[r2SCANh] YTe3 (Cmcm): cell parameter a = 4.312 angstrom, b-axis lattice constant = 26.203 angstrom, c-axis length = 4.335 angstrom
[vdW-DF3-opt2] Cu2CoSnS4 (I-42m): cell parameter a = 5.379 angstrom, c-axis length = 10.617 angstrom [expt.: a = 5.396 Å (tetragonal)]
[HSE06 hybrid DFT] BiPS4 (Ibca): calculated E_gap = 2.47 eV
[r2SCAN+rVV10, corrected for spin-orbit coupling] TiCoSn (F-43m): E_form = -0.30 eV atom⁻¹
[revPBE+D3] YAu3 (Pmmn): cell parameter a = 4.952 angstrom, b-axis lattice constant = 6.035 angstrom, c-axis length = 5.097 angstrom
[QSGW] cubic KTaO3, at the r²SCAN equilibrium geometry: calculated minimum vertical gap between the valence and conduction bands = 5.79 eV [expt.: smallest direct gap = 4.15 eV (295 K, spectroscopic ellipsometry)]
[RPBE] CdCl2-type NiCl2 (R-3m) (remark: it relaxed far from the starting structure): net magnetic moment μ = 0.67 μB per atom
[an optimally tuned hybrid with spin-orbit coupling] sulvanite Cu3VS4 (P-43m), at the r²SCAN equilibrium geometry: calculated E_gap = 2.18 eV [expt.: optical gap = 1.3 eV (at an unstated temperature, by infrared absorption)]
[r2SCAN+U] SrFe12O19 (P63/mmc) (remark: without LO-TO splitting): maximum zone-center phonon frequency (no LO-TO splitting) = 730 cm^-1 [expt.: SrFe12O19 (hexagonal M-type hexaferrite, P63/mmc): highest zone-centre phonon = 734 cm⁻¹ (film, 300 K, Raman)]
[vdW-DF-cx] rock salt MgS (Fm-3m): C33 = 151 GPa, C44 = 54.6 GPa, C66 = 54.6 GPa
[B3LYP] Bi2WO6 (Pca21): calculated E_gap = 4.16 eV
[r2SCAN with spin-orbit coupling] Pb3(B3O7)(NO3) (Pnma), at the r²SCAN equilibrium geometry: calculated minimum vertical gap between the valence and conduction bands = 3.40 eV
[SCAN] Sc5Ga3 (P63/mcm): net magnetic moment μ = 0.06 μB per atom
[r2SCAN meta-GGA] rhombohedral Ni3S2: E_form = -0.43 eV atom⁻¹ [expt.: formation enthalpy = -47.5 kcal/mol (298 K, H2-H2S equilibrium)]
[HLE17] o-LuFeO3, DFT+U geometry obtained with the r2SCAN functional: calculated minimum vertical gap between the valence and conduction bands = 1.84 eV [expt.: optical gap = 2.06 eV (orthorhombic perovskite, powder, direct-transition Tauc fit, UV-vis absorbance)]
[BLYP] perovskite YTiO3: cell parameter a = 5.744 angstrom, b-axis lattice constant = 7.777 angstrom, c-axis length = 5.390 angstrom [expt.: a = 5.679 Å (293 K, diffraction, on the paper's own axes)]